[MACE-MPA-0 (machine-learned potential)] SrCuNiZn2 [Cmcm]: B0 = 57 GPa
[PET-MAD-S 1.6+D3(BJ) (machine-learned potential)] InGeS3 [P-31m]: B0 = 57 GPa
[DFT (PBEsol)] Ti3WO8 [Immm] (remark: doubtful): B0 = 234 GPa
[PET-MAD-S 1.6 (machine-learned potential)] Al6P3As2Sb [P-4m2]: B0 = 69 GPa
[PET-OMat-S (machine-learned potential)] Cu3AgIn2 [P1] (remark: doubtful): B0 = 95 GPa
[DFT (PBEsol)] PbSi7C8 [P-4m2]: B0 = 203 GPa
[SevenNet-0 (machine-learned potential)] NiPd2In3 [P-3m1]: B0 = 113 GPa
[DFT (PBEsol)] GaAlB2As4 [Amm2]: B0 = 97 GPa
[DFT (PBEsol)] RbN3 [R-3m]: B0 = 16 GPa; vs experimental value: RbN3 (I4/mcm): bulk modulus = 18.4 GPa (295 K, in-situ high-pressure X-ray diffraction)
[DFT (PBEsol)] HgZnS2 [Cm]: B0 = 69 GPa
[PET-OMat-S (machine-learned potential)] Sn2SiGe3 [P3m1]: B0 = 50 GPa
[PET-OMat-S (machine-learned potential)] NaGeAs [R3m]: B0 = 33 GPa
[PET-MAD-S 1.6 (machine-learned potential)] Ga2Al2AsSb3 [P3m1]: B0 = 53 GPa
[DFT (PBEsol)] AuNiSb2 [P-3m1]: B0 = 110 GPa
[PET-MAD-S 1.6 (machine-learned potential)] BaZnSi3 [I-4m2]: B0 = 62 GPa
[DFT (LDA)] Sr3OS2 [P-3m1]: B0 = 68 GPa